crystal & space group & case & functional & remark & result & experimental value \\
\hline
brucite-type H$_{2}$FeO$_{2}$ & - & atomically thin sheet, 2L & rev-vdW-DF2 & - & net moment 0.80 μB per atom & - \\
hexagonal CuInS$_{2}$ & P6$_{3}$/mmc & - & DFT (r2SCAN) & - & volume 22.8 Å³ per atom & CuInS2 (I-42d): volume = 21.04 Å³/atom (diffraction) \\
orthorhombic In$_{4}$GaP$_{2}$As$_{3}$ & Imm2 & - & PET-MAD-S 1.6 (machine-learned potential) & - & energy of formation -0.38 eV per atom & - \\
monoclinic BiSbTe$_{3}$ & P2/m & atomically thin sheet, 2L & hybrid DFT (HSE06) & - & calculated smallest direct gap 0.738 eV & - \\
MoSe$_{2}$ & - & P$_\text{Se}$ center in a sheet, x_P = 4.17% & DFT (PBEsol) & doubtful & work function 5.39 eV & - \\
zinc-blende AlSb & - & v$_\text{Al}^{0}$ center, 32-atom host supercell & DFT (PBE) & doubtful: the moment doesn't fit the electron count, so bands are partly filled on this k-mesh & net spin moment of the cell 1.819 μB; largest spin moment on one atom 0.113 μB & - \\
trigonal SnSi$_{2}$Ge$_{3}$ & P3m1 & S$_\text{Ge}$ center (next to 1 Ge and 3 Sn), 1 out of 12 & DFT (PBE) & - & substitution energy 0.34 eV & - \\
Cs2O & R-3m & (11-20) surface, 8.5 Å film & AM05 & doubtful & calculated band gap 1.18 eV & bulk Cs2O (R-3m): band gap = 2.0 eV \\
alpha-cristobalite-like CO2 & P41212 & (001) surface, 7.0 Å film & DFT (PBE) & doubtful: it includes the strain energy of another functional's geometry & surface energy -0.40 J/m² & - \\
trigonal In$_{2}$Ga$_{2}$S$_{3}$Se & P3m1 & Se$_\text{Ga}^{0}$ center (site 2 of 2), 32-atom simulation cell, with respect to the elemental phases & SevenNet-0+D3(BJ) (machine-learned potential) & - & defect formation energy 2.00 eV & - \\
tetragonal ZrSiO$_{4}$ & I$\bar{4}$m2 & (100) facet, d$_{slab}$ = 7.4 Å & DFT (PBEsol) & - & mean distance to the nearest neighbour 1.798 Å; distance between the film's outermost nuclei 6.264 Å; shortest distance between two atoms 1.636 Å & - \\
ZnGeN2 & R3m & (11-20) surface, 9.7 Å film & rSCAN & - & ionization potential 5.61 eV & - \\